{"formula": "Cu3Au-type PdCu3", "xc": "LDA", "electronic density of states near the Fermi level (within about 0.4 eV) [states/eV per atom]": 0.370}
{"formula": "orthorhombic K2TlBr3", "sg": "No. 71", "xc": "SCAN+rVV10", "remark": "doubtful: it includes the strain energy of another functional's geometry", "formation energy per atom [eV/atom]": -1.74}
{"formula": "Co2Pt", "sg": "I4/mmm", "case": "(110) surface, 9.3 Å film", "xc": "BEEF-vdW", "remark": "doubtful: it includes the strain energy of another functional's geometry", "surface energy σ [J/m²]": 2.13}
{"formula": "Sc2ZrN3", "sg": "P-3m1", "xc": "PBEsol", "calculated band gap [eV]": 0.00}
{"formula": "tetragonal SrNi4In2", "sg": "No. 140", "case": "lead replacing indium, 1 in 8", "xc": "HSEsol", "electronic density of states near the Fermi level (within about 0.4 eV) [states/eV per atom]": 0.547}
{"formula": "GeS", "sg": "P3m1", "case": "sheet, 1 layer", "xc": "LDA", "remark": "doubtful", "E_vac − E_CBM [eV]": 4.24, "lab value": "GeS (Pnma): electron affinity = 4.11 eV (photoemission ionisation energy minus band gap)"}
{"formula": "ZrTiMoIr", "sg": "F-43m", "xc": "r2SCAN", "lattice parameter a [angstrom]": 6.412}
{"formula": "monoclinic GaAl5P3As3", "sg": "No. 6", "case": "neutral gallium-on-arsenic antisite (site 3 of 3), 24-atom cell", "xc": "r2SCAN", "mean radial shift ⟨Δr⟩ of the defect's first neighbours (negative if inward) [angstrom]": 0.057, "greatest distance moved by any host atom [angstrom]": 0.116}
{"formula": "cubic LaPt(110) surface", "sg": "No. 225", "case": "12.6 Å film", "xc": "rev-vdW-DF2", "calculated band gap [eV]": 0.00, "lab value": "bulk LaPt (Cmcm): band gap = 0 eV (a metal, no gap)"}
{"formula": "monoclinic NaTaBr6", "sg": "No. 12", "xc": "HSE06+D3", "average volume per atom [Å³ per atom]": 32.7}
{"formula": "trigonal SrMgZnF6", "sg": "No. 149", "xc": "PBEsol", "average volume per atom [Å³ per atom]": 13.9}
{"formula": "cubic Mn2FeSn(110) surface", "sg": "No. 216", "case": "6.3 Å film", "xc": "HSE06", "electronic density of states near the Fermi level (within about 0.2 eV) [states/eV per atom]": 0.357, "spin polarization ratio near the Fermi energy [%]": -19.24, "max. atomic spin moment ms [Bohr magnetons]": 4.320}
{"formula": "rhombohedral MnFe4", "sg": "No. 166", "xc": "HISS", "electronic density of states near the Fermi level (within about 0.4 eV) [states/eV per atom]": 0.303, "spin polarization ratio near the Fermi energy [%]": -43.16, "max. atomic spin moment ms [Bohr magnetons]": 3.775}
{"formula": "Mg2YCu2Ge2", "sg": "R-3m", "xc": "HISS", "electronic density of states near the Fermi level (within about 0.4 eV) [states/eV per atom]": 0.158}
{"formula": "monoclinic GaPb7S4Te4", "sg": "No. 8", "case": "close pair", "xc": "GAM", "remark": "doubtful: it includes the strain energy of another functional's geometry", "defect–defect interaction energy (negative if attractive) [eV]": -0.159}
{"formula": "orthorhombic Y7Pd2S2", "sg": "No. 44", "xc": "r2SCAN", "electronic density of states near the Fermi level (within about 0.4 eV) [states/eV per atom]": 0.833}